GeSiC2 (P-6m2), at 3 GPa by DFT (LDA) → theoretical smallest direct gap 1.516 eV
AgAlS2 (P3m1), under biaxial strain of -2.4% in the (11-20) plane by HSE12 → theoretical smallest direct gap 3.452 eV [experimental value: unstrained AgAlS2 (chalcopyrite, I-42d): band gap 3.13 eV]
Pb5SnS4Se2 (P-3m1), under biaxial strain of -1.2% in the (11-20) plane by r²SCAN+rVV10 → theoretical smallest direct gap 0.263 eV
SrMgS2O8 (P-3m1) by LMBJ → theoretical smallest direct gap 8.828 eV
SrPbCdO2ICl (Cm), on the lattice of CaPbCdO2ICl by RS-DDH → theoretical smallest direct gap 4.532 eV
CsSbTe2 (R-3m) by DFT-r2SCAN → theoretical smallest direct gap 1.427 eV
PbSe2 (Pa-3), +2.4% biaxial strain in the (111) plane, other dimensions held by GLLB-SC → theoretical smallest direct gap 1.366 eV
thortveitite-type Sc2Ge2O7 (C2/m), -0.75% biaxial strain in the (100) plane by DSH+SOC → theoretical smallest direct gap 8.026 eV
SbNO (Cc), +1% biaxial strain in the (001) plane by DD-r²SCANH → theoretical smallest direct gap 4.097 eV
HfSSe (Pmn2_1) by RS-DDH → theoretical smallest direct gap 1.591 eV
CaRhO6Cl (P312) by RS-DDH → theoretical smallest direct gap 2.521 eV
AlNbO4 (F-43m), at 8 GPa by DD-r²SCANH → theoretical smallest direct gap 9.305 eV
AlBP2 (P-4m2), biaxially strained by +1% in the (001) plane, cell otherwise fixed by DFT-r2SCAN → theoretical smallest direct gap 1.071 eV
H4SnP2F2 (C2/m) by RS-DDH → theoretical smallest direct gap 3.021 eV
cassiterite (SnO2) by HSE12 → theoretical smallest direct gap 3.375 eV [experimental value: band gap 3.7 eV (rutile, 0 K)]
RbMg4Sb3 (R-3m) by DD-RSH-CAM → theoretical smallest direct gap 1.380 eV
LaAgMo2O8 (I-4), under biaxial strain of +3% in the (001) plane by DD-RSH-CAM → theoretical smallest direct gap 5.592 eV
LiO (P-6m2) by DFT-HSE06 → theoretical smallest direct gap 4.723 eV [experimental value: LiO (P63/mmc): optical gap 3.0 eV (powder, 295 K, UV/Vis diffuse reflectance)]
CdHgS2 (C2) by optB86b-vdW → theoretical smallest direct gap 0.847 eV
Ca6Se3O2 (C2/m), under biaxial strain of +1% in the (001) plane by r²SCANh → theoretical smallest direct gap 1.154 eV, energy relative to the unstrained cell 1.716 meV/atom, mean in-plane stress, positive in tension 1.194 GPa
Bi2OSe2 (C2/m) by HISS → theoretical smallest direct gap 1.717 eV
MgAg2GeSSe3 (Cm) by M06-2X → theoretical smallest direct gap 3.910 eV
AuAsCO (P21/m), on the lattice of AgAsCO by HSE06+D3(BJ) → theoretical smallest direct gap 1.754 eV
Y3AlN4 (R3m), at the lattice parameters of In3AlN4 by DFT-r2SCAN → theoretical smallest direct gap 2.763 eV